Calculated properties

GGA-PBEsol run on hexagonal ordered W0.25Mo0.75C [P-6m2, hexagonal] finished: atomic volume = 10.2 Å^3/atom
r²SCAN run on hexagonal lithium iodate (LiIO3) [P63, hexagonal] finished: minimum optical phonon frequency ω_min at the Γ point (imaginary modes negative) = 95.94 cm^-1, Tr(κL)/3 at 300 K = 2.220 W/m-K, κph(300 K) perpendicular to the c axis = 2.151 W/m-K, κph ∥ c at 300 K = 2.358 W/m-K, κl,avg (300 K, no isotope scattering) = 2.224 W/m-K; vs experiment: thermal conductivity 0.65 W/(m K) (along c, 298 K), thermal conductivity 1.27 W/(m K) (in the basal plane, 298 K), thermal conductivity 0.65 W/(m K) (α, single crystal, along c)
r2SCAN+D3(BJ) run on As4Se3 [R-3m], at 3 GPa (remark: without LO-TO splitting) finished: highest-frequency Γ mode without LO–TO splitting = 281 cm^-1
PET-OMat-S (machine-learned potential) run on monoclinic Hg3Zn3S4Te2 [Cm, monoclinic] finished: atomic volume = 26.5 Å^3/atom
HSE run on tetragonal RhCuAl6 [P4/mmm, tetragonal] (remark: doubtful: it includes the strain energy of another functional's geometry) finished: formation energy per atom = -0.31 eV atom⁻¹
PET-OMAD-S (machine-learned potential) run on tetragonal CaMgRh2N2 [P4/mmm, tetragonal] finished: atomic volume = 13.8 Å^3/atom
PET-OMat-S (machine-learned potential) run on trigonal CsMgSbBr6 [P312, trigonal], at 3 GPa (remark: without LO-TO splitting) finished: highest-frequency Γ mode without LO–TO splitting = 263 cm^-1
GGA-PBEsol run on NiAs-type ScTe [P63/mmc], +1.5% uniaxial strain along [11-20] finished: D(E) averaged from about 0.2 eV below to about 0.2 eV above EF = 0.800 states/eV per atom, strain energy = 1.177 meV per atom, tension-positive uniaxial stress = 1.020 GPa
r²SCAN run on monoclinic GeCu2O4 [C2/c, monoclinic], uniaxially strained by +1.2% along [100] finished: highest spin magnetic moment among all atomic sites = 0.688 Bohr magnetons, strain energy = 1.242 meV per atom, tension-positive uniaxial stress = 3.080 GPa; vs experiment: GeCu2O4 (I41/amd): ordered moment 0.89 μB (for Cu, roughly, at 2 K, by neutron diffraction, on a powder)
PET-MAD-S 1.6 (machine-learned potential) run on InGa3P3As [P3m1] finished: minimum optical phonon frequency ω_min at the Γ point (imaginary modes negative) = 51.92 cm^-1
r²SCAN run on Mn3CoSn8 [P422] finished: calculated density = 7.864 g/cm3, mean NN distance = 2.777 angstrom, a = 6.640 angstrom, c = 5.620 angstrom, average Mn-site bond length (10 nearest neighbors) = 2.861 angstrom
HSE run on tetragonal MgGa2Ge2 [I4/mmm, tetragonal] finished: atomic volume = 20.6 Å^3/atom
GGA-PBEsol run on rhombohedral ordered Ba0.5Ca0.5S [R-3m, rhombohedral] finished: formation energy per atom = -2.14 eV atom⁻¹
BEEF-vdW run on orthorhombic WCu3 [Pmm2, orthorhombic] finished: calculated band-gap energy = 0.00 eV
GGA-PBEsol run on orthorhombic Mg2Cu2Al [Immm, orthorhombic] finished: atomic volume = 16.1 Å^3/atom
HSE06+D3 run on tetragonal BCl [P42/nmc, tetragonal], at 1 GPa finished: a = 7.962 angstrom, c = 5.305 angstrom, calculated density = 1.828 g/cm3, mean NN distance = 1.694 angstrom, shortest B nearest-neighbour distance = 1.677 angstrom, longest center-to-vertex distance in the B coordination polyhedron = 1.710 angstrom; vs experiment: BCl (P42/nmc) at ambient pressure: a = 8.09, c = 5.45 Å (single crystal, single-crystal X-ray diffraction), density 1.724 g/cm³ (single crystal, X-ray density, single-crystal X-ray diffraction)